{"compound": "orthorhombic Rb2Na2MgZn3As4", "space_group": "Fmm2", "system": "at p = 4.5 GPa", "method": "PET-OMat-S+D3(BJ) (machine-learned potential)", "remark": "without LO-TO splitting", "top zone-centre optical mode [cm⁻¹]": 323}
{"compound": "Si2SO3", "space_group": "C2", "method": "DFT (r2SCAN)", "crystal density [g/cm^3]": 2.271, "average nearest-neighbor distance [angstrom]": 1.698, "lattice parameter along the a axis [angstrom]": 8.855, "b [angstrom]": 4.845, "lattice parameter c [angstrom]": 5.356, "conventional-cell β [degrees]": 119.9}
{"compound": "orthorhombic ZrTa2C", "space_group": "Cmmm", "method": "SG4", "heat of formation [eV per atom]": -0.45}
{"compound": "orthorhombic La2Co4Sb3As", "space_group": "Amm2", "method": "DFT (PBEsol)", "remark": "without LO-TO splitting", "top zone-centre optical mode [cm⁻¹]": 274}
{"compound": "cubic TiMoNiAl", "space_group": "F-43m", "method": "DFT (LDA)", "N(E) within ~0.2 eV of EF [states/eV per atom]": 1.211, "average Fermi velocity [10⁵ m/s]": 2.187}
{"compound": "cubic PtAg3", "space_group": "Pm-3m", "system": "+2% [111] uniaxial strain", "method": "HSEsol", "remark": "doubtful: differences from other cells or methods may come from unequal k-meshes, smearings or other settings", "lowest optical phonon frequency at Γ (imaginary shown as negative) [cm⁻¹]": 113.1}
{"compound": "monoclinic In4Al2NSbAs4", "space_group": "Pm", "method": "DFT (PBEsol)", "lowest optical phonon frequency at Γ (imaginary shown as negative) [cm⁻¹]": 31.95}
{"compound": "tetragonal Y2PdAg", "space_group": "P4/mmm", "method": "r2SCAN+SOC", "heat of formation [eV per atom]": -0.62}
{"compound": "tetragonal WPtNi2", "space_group": "I-4m2", "method": "EAM (force field)", "remark": "without LO-TO splitting", "top zone-centre optical mode [cm⁻¹]": 255}
{"compound": "orthorhombic AuSn2", "space_group": "Pnnm", "experiment": "AuSn2 (Pbca): volume = 23.88 Å³/atom (diffraction)", "method": "DFT (r2SCAN)", "average volume per atom [Å^3/atom]": 25.3}
{"compound": "rhombohedral KNbSe3", "space_group": "R-3", "method": "DFT (r2SCAN)", "static εr": 13.9}
{"compound": "trigonal Cd2SnSSe2", "space_group": "P3m1", "method": "MACE-MPA-0 (machine-learned potential)", "heat of formation [eV per atom]": -0.47}
{"compound": "cubic Nb3Se", "space_group": "Pm-3n", "method": "DFT (PBEsol)", "lattice parameter along the a axis [angstrom]": 5.097, "crystal density [g/cm^3]": 8.969, "average nearest-neighbor distance [angstrom]": 2.624}
{"compound": "orthorhombic Mo2RuNi", "space_group": "Pmm2", "method": "PET-OMat-S (machine-learned potential)", "average volume per atom [Å^3/atom]": 14.0}
{"compound": "triclinic InB4PSbAs3", "space_group": "P1", "method": "PET-OMAD-S (machine-learned potential)", "polycrystalline longitudinal sound velocity [km/s]": 6.180, "polycrystalline transverse sound velocity [km/s]": 3.724, "Debye temperature from elastic wave velocities [K]": 485.7}
{"compound": "cubic calcium gallate", "space_group": "Fd-3m", "method": "BEEF-vdW", "average electron effective mass [m0]": 0.31}
{"compound": "orthorhombic BaMgS2", "space_group": "Pmmn", "method": "DFT (PBEsol)", "one-third of the trace of the high-frequency dielectric tensor": 5.201, "direction-averaged n(0)": 2.280}
{"compound": "orthorhombic PbSn2Te3", "space_group": "Immm", "method": "DFT (PBEsol)", "remark": "doubtful: it relaxed to a cell whose proportions differ from the given one's by over 8%", "calculated band gap [eV]": 0.04}
{"compound": "trigonal BePb2SSe2", "space_group": "P-3m1", "method": "DFT (PBEsol)", "N(E) within ~0.2 eV of EF [states/eV per atom]": 0.079, "elastic modulus C11 [GPa]": 59.50, "elastic modulus C12 [GPa]": 65.73, "elastic modulus C13 [GPa]": 55.97, "elastic modulus C33 [GPa]": 116.4, "elastic modulus C44 [GPa]": 32.60}
{"compound": "tetragonal Zr4AgCu", "space_group": "I422", "method": "DFT (PBEsol)", "heat of formation [eV per atom]": -0.06}
{"compound": "orthorhombic TaNi2Si2", "space_group": "Fmmm", "method": "MACE-MPA-0 (machine-learned potential)", "average volume per atom [Å^3/atom]": 12.7}
{"compound": "rhombohedral BaSrAsBr", "space_group": "R3m", "method": "DFT (PBEsol)", "max. Γ phonon freq. (computed cell) [cm⁻¹]": 153.0}
{"compound": "monoclinic scandium(III) selenide", "space_group": "C2/c", "system": "at the lattice parameters of Sc2S3", "experiment": "unstrained Sc2Se3 (Fddd): band gap = 2.13 eV", "method": "hybrid DFT (HSE06)", "calculated band gap [eV]": 0.77}
{"compound": "hexagonal Zr3IrCoNiAl3", "space_group": "P-6", "method": "DFT (PBEsol)", "lowest optical phonon frequency at Γ (imaginary shown as negative) [cm⁻¹]": 129.4, "e-ph resistivity at 300 K (I ∥ ab) [μΩ-cm]": 123.3, "300 K lattice-scattering resistivity along c [μΩ-cm]": 18.24, "electron-phonon coupling parameter": 0.349, "electronic mean free path at T = 300 K [nm]": 4.477}